DFT results

DFT-PBE run on wurtzite ZnS (P6_3mc, No. 186), under uniaxial strain of -3% in the [0001] direction, other dimensions fixed finished: electron effective mass m* = 0.18 mₑ [observed: unstrained ZnS (P63mc): electron mass 0.28 m_e (experimental value quoted from Madelung's 1992 compilation)]
DFT-PBEsol run on cubic BAs, (111) biaxial strain, ε = +1.2% finished: electron effective mass m* = 0.30 mₑ
DFT-PBE run on InScN2 (P-4m2) finished: electron effective mass m* = 0.27 mₑ
DFT-PBE run on GaBPSb (P3m1, No. 156) finished: electron effective mass m* = 0.39 mₑ
PW91 run on MgZnO2 (magnesium zinc oxide) (P-4m2, No. 115), under biaxial strain of +1.6% in the (100) plane, other dimensions fixed finished: electron effective mass m* = 0.25 mₑ
GLLB-SC run on InAlP2 (indium aluminum phosphide) (P-4m2, No. 115), (100) biaxial strain, ε = +0.8% finished: electron effective mass m* = 0.33 mₑ
DFT (r2SCAN) run on spinel CdAl2S4 finished: electron effective mass m* = 0.43 mₑ
AM05 run on vacancy-ordered double perovskite Cs2SnCl6 (Fm-3m, No. 225), (001) biaxial strain, ε = -1% finished: electron effective mass m* = 0.65 mₑ